Computed values

Mo2Nb (No. 63) (at 2 GPa) was studied in HISS+SOC, where its calculated band gap E_g equals 0.0 eV.
Within HSE06, NNbO2Sr (No. 99) (+4.5% shear strain between [100] and [001]) is found to have a calculated band gap E_g of 3.0 eV. As measured, unstrained NNbO2Sr (alloy, I4/mcm) has a band gap of 1.9 eV (optical absorption edge).
Within LDA, ordered AgBr0.5Cl0.5 (No. 65) is found to have a calculated band gap E_g of 0.8 eV.
BrClH2O2Pb2 (No. 156) was studied in HSE06, where its calculated band gap E_g equals 4.0 eV.